DFT results

With GGA-PBEsol, we obtain for ScPdSi (11-20) [#187] (8.4 Å film) a calculated band-gap energy of 0.00 eV. As measured, bulk ScPdSi (Pnma) has a band gap of 0 eV (a metal, no gap).
Calculations on the (101) surface of La3Cu4P4O2 [I4/mmm] (11.8 Å film) with N12 yield an electron work function of 3.93 eV.
With MS1, we obtain for V_N (q = 0) (next to 4 In) in In4Al2N5As [#8] (36-atom cell, from the pure elements) (remark: doubtful: it includes the strain energy of another functional's geometry) a ΔEf of 1.24 eV.
With HSE06, we obtain for Ir substituting for Rh in LaRhNiAl2 [Cmme] (1 in 6) a ΔE_sub of 0.18 eV.
With PBEsol+SOC, we obtain for a (0001) film of Fe2Co3 (about 8 Å thick ({111} on the underlying cubic axes)) an electron work function of 4.42 eV.
Calculations on the (010) surface of ScVO4 [P2/c] (10.4 Å film) with r²SCAN yield a calculated direct gap Eg,dir of 2.628 eV. As measured, bulk ScVO4 (I41/amd) has an optical gap of 3.49 eV (77 K, lowest band of the luminescence excitation spectrum).
With OFR2, we obtain for Co_Ti (q = 0) in TiCo4Cu [#216] (24-atom cell, from the pure elements) (remark: doubtful: it includes the strain energy of another functional's geometry) a ΔEf of 2.36 eV.
Calculations on CsYCdBr6 (11-20) [#149] (3.6 Å film) with optB88-vdW yield a calculated band-gap energy of 3.45 eV.
Calculations on Zr_Sc in ScTiNi [#62] (1 in 8) with HSE06 yield a ΔE_sub of 0.23 eV.
Calculations on InAl3P2Sb2 (11-20) [#156] (10.4 Å film) with HISS+SOC yield a calculated band-gap energy of 1.72 eV.
Calculations on a neutral Al vacancy in Zr3CoAl3Sn2 [P31m] (27-atom cell, from the pure elements) with MACE-MPA-0 (machine-learned potential) yield a ΔEf of 1.68 eV.
Calculations on Zr substituting for Co in L10 CoPt [P4/mmm] (1 in 16) with GGA-PBEsol yield a length of lattice vector a of 2.673 Å, a lattice constant c of 3.707 Å, an avg. dopant–NN distance (12 neighbors) of 2.724 Å and a change in average atomic volume of 2.242 %.